First-principles data

HfZr4 [Immm, no. 71], +1% (010) biaxial strain; PET-MAD-S 1.6 (machine-learned potential); mean atomic volume: 23.4 Å3/atom
Ti5MoCo4 [P4/mmm, no. 123], +0.75% (110) biaxial strain; EAM (force field); mean atomic volume: 14.9 Å3/atom
ZrPSe [Immm, no. 71]; DFT-HSE06; mean atomic volume: 19.0 Å3/atom
ZrSeTe [P3m1, no. 156]; vdW-DF3-opt1; mean atomic volume: 27.2 Å3/atom
Ni3Sn [P6_3/mmc, no. 194], +1.6% (10-10) biaxial strain; r2SCAN+rVV10; mean atomic volume: 12.6 Å3/atom; vs observed: unstrained Ni3Sn (P63/mmc): volume = 12.89 Å³/atom (diffraction)
cadmoselite (cadmium(II) selenide), -1% (10-10) biaxial strain; mBEEF; mean atomic volume: 29.0 Å3/atom; vs observed: unstrained CdSe (P63mc): volume = 28.05 Å³/atom (diffraction)
Ge2Sn5C [Pmm2, no. 25]; DFT (LDA); mean atomic volume: 25.0 Å3/atom
CaPdAl [P4/nmm, no. 129]; AM05; mean atomic volume: 20.9 Å3/atom
K2Na2SSe [P4mm, no. 99]; Hartree-Fock; mean atomic volume: 29.7 Å3/atom
Ba2TlVO6 [Fm-3m, no. 225]; SCAN+rVV10; mean atomic volume: 13.9 Å3/atom
lanthanum oxyselenide (La2O2Se) [I4/mmm, no. 139], +1% (001) biaxial strain; DFT-r2SCAN; mean atomic volume: 20.9 Å3/atom; vs observed: unstrained La2O2Se (P-3m1): volume = 20.44 Å³/atom (diffraction)
GaSn2 [C2/m, no. 12]; PET-OMat-S (machine-learned potential); mean atomic volume: 25.3 Å3/atom
In3AlPAs3 [Pmm2]; B3LYP; mean atomic volume: 27.3 Å3/atom
Au2SnCuIn2 [P-4m2]; SevenNet-l3i5 (machine-learned potential); mean atomic volume: 23.1 Å3/atom
Ti4NiPt3Ge4 [P-43m, no. 215]; PET-OMAD-S (machine-learned potential); mean atomic volume: 16.6 Å3/atom
Al2Tl2SSe3 [P3m1], -2% biaxial strain in the (0001) plane; r2SCAN+SOC; mean atomic volume: 22.4 Å3/atom
AuMgCuZn [F-43m, no. 216]; WC; mean atomic volume: 14.8 Å3/atom
IrGaAl2 [Cmcm, no. 63]; r2SCAN+rVV10; mean atomic volume: 15.1 Å3/atom
TiNb5In2 [I4/mmm]; DFT-HSE06; mean atomic volume: 18.5 Å3/atom
hexagonal niobium diboride; MS2; mean atomic volume: 9.1 Å3/atom
orthorhombic indium orthovanadate; AM05; mean atomic volume: 13.8 Å3/atom; vs observed: volume = 13.53 Å³/atom (diffraction)
Cs2Li2SeTe [P4mm, no. 99]; DFT-r2SCAN; mean atomic volume: 32.3 Å3/atom
MgNi3Sc4 [Im-3m]; DFT-r2SCAN; mean atomic volume: 17.0 Å3/atom
MgZn2O3 [P3m1, no. 156], at 20 GPa; SCAN+rVV10; mean atomic volume: 10.5 Å3/atom